{"formula": "CuIrNiAl", "sg": "Pmmm", "xc": "r2SCAN meta-GGA", "enthalpy of formation [eV/atom]": -0.42}
{"formula": "ordered Ba₀.₅Ca₀.₅Al₂Se₂Te₂", "sg": "C222", "xc": "GGA-PBEsol", "median energy of optical transitions [eV]": 4.726}
{"formula": "Rb₂InGaAs₂O", "sg": "Cm", "case": "at p = 1 GPa", "xc": "HSE06 hybrid DFT", "a [Å]": 12.57, "unit cell dimension b [Å]": 4.147, "c-axis lattice parameter [Å]": 8.002, "ρ [g/cm^3]": 4.837, "average nearest-neighbour interatomic distance [Å]": 2.443, "minimum distance from Rb to its nearest neighbors [Å]": 3.058}
{"formula": "Sc₆Zn₅Al", "sg": "Cmmm", "xc": "PET-MAD-S 1.6 (machine-learned potential)", "lowest optical phonon frequency at Γ (imaginary shown as negative) [cm⁻¹]": 69.54}
{"formula": "CoPtZnO₄", "sg": "Imma", "xc": "optB88-vdW", "density of states within about 0.4 eV of the Fermi energy [states/eV per atom]": 0.569, "spin polarisation of the electronic states near the Fermi level [%]": -46.87, "maximum local spin moment [Bohr magnetons]": 2.407}
{"formula": "MnPtCu₂", "sg": "P4/mmm", "case": "at p = 2.5 GPa", "xc": "HSE06 hybrid DFT", "density of states within about 0.2 eV of the Fermi energy [states/eV per atom]": 0.163, "spin polarisation of the electronic states near the Fermi level [%]": -2.40, "maximum local spin moment [Bohr magnetons]": 4.391}
{"formula": "hexagonal LiO", "sg": "P63/mmc", "case": "+1.5% uniaxial strain along [1-100]", "xc": "r2SCAN meta-GGA", "median energy of optical transitions [eV]": 10.44, "elastic strain energy [meV/atom]": 0.450, "uniaxial stress (+ tensile, − compressive) [GPa]": 2.492}
{"formula": "VMo₈", "sg": "I4/mmm", "case": "(001) biaxial strain, ε = +2.4%", "xc": "PET-OMat-S (machine-learned potential)", "elastic strain energy [meV/atom]": 25.06, "⟨σ_∥⟩ (tension positive) [GPa]": 10.41}
{"formula": "TiS2", "sg": "P42/nmc", "xc": "DFT-LDA", "volume [Å^3/atom]": 22.2, "measured": "TiS2 (C2/m): volume = 39.12 Å³/atom (diffraction)"}
{"formula": "RuCu₄Ni", "sg": "Amm2", "xc": "SevenNet-l3i5 (machine-learned potential)", "remark": "without LO-TO splitting", "highest-frequency Γ mode without LO–TO splitting [cm⁻¹]": 244}
{"formula": "Cu₁₀AlPt", "sg": "P6̄2m", "xc": "r2SCAN meta-GGA", "ρ [g/cm^3]": 9.828, "average nearest-neighbour interatomic distance [Å]": 2.557, "a [Å]": 4.450, "c-axis lattice parameter [Å]": 8.449, "average of the 12 shortest interatomic distances from the Pt site [Å]": 2.591}
{"formula": "Li₂CrBr₄", "sg": "C2/m", "xc": "vdW-DF-C09", "net magnetic moment μ [μB per atom]": 0.00}
{"formula": "FrCrTe₂", "sg": "R3̄m", "case": "using the FrCrSe₂ cell parameters", "xc": "PBEsol+SOC", "theoretical E_g [eV]": 0.00}
{"formula": "FePt3Ni8", "sg": "P2/m", "xc": "GGA-PBEsol", "net magnetic moment μ [μB per atom]": 0.75}
{"formula": "RuCuZn₂", "sg": "P4/mmm", "xc": "vdW-DF3-opt2", "remark": "doubtful: it includes the strain energy of another functional's geometry", "enthalpy of formation [eV/atom]": -0.10}
{"formula": "Pd10CdGaAs2", "sg": "Pmmm", "case": "+1% biaxial strain in the (100) plane, other dimensions held", "xc": "GGA-PBEsol", "theoretical E_g [eV]": 0.00}
{"formula": "V₂Se₃", "sg": "C2/m", "case": "uniaxial strain ε = -1.6% along [010]", "xc": "rVV10", "elastic strain energy [meV/atom]": 2.581, "uniaxial stress (+ tensile, − compressive) [GPa]": -2.569}
{"formula": "Al₂TeS₄", "sg": "C2/m", "case": "sheared by +3% between the [010] and [100] axes", "xc": "r2SCAN+D3(BJ)", "direction-averaged hole mass m_h (harmonic mean) [m₀]": 0.923, "elastic strain energy [meV/atom]": 0.452, "shear stress σ_s [GPa]": 0.205}
{"formula": "LuAuTe₂", "sg": "R3̄m", "xc": "r2SCAN meta-GGA", "density of states within about 0.2 eV of the Fermi energy [states/eV per atom]": 0.052}
{"formula": "tantalum dioxide (TaO₂)", "sg": "I4₁/a", "case": "sheared by +1.5% between the [110] and [001] axes", "xc": "MACE-MPA-0 (machine-learned potential)", "lowest optical phonon frequency at Γ (imaginary shown as negative) [cm⁻¹]": 51.78}
{"formula": "Ca₂Ir₃As₄", "sg": "P4mm", "case": "using the Ca₂Co₃As₄ cell parameters", "xc": "HSE06 hybrid DFT", "density of states within about 0.2 eV of the Fermi energy [states/eV per atom]": 0.272}
{"formula": "Pd₂AuAgSn₄", "sg": "P3̄m1", "xc": "r2SCAN meta-GGA", "volume [Å^3/atom]": 21.4}
{"formula": "Ni₂MnTaO₆", "sg": "R3", "xc": "SevenNet-l3i5 (machine-learned potential)", "volume [Å^3/atom]": 10.8}
{"formula": "Ba2Sr2TiGeS8", "sg": "Pm", "xc": "HSE06 hybrid DFT", "ρ [g/cm^3]": 3.620, "average nearest-neighbour interatomic distance [Å]": 2.468, "a [Å]": 6.835, "unit cell dimension b [Å]": 6.786, "c-axis lattice parameter [Å]": 8.608, "conventional unit cell angle β [degrees]": 108.2}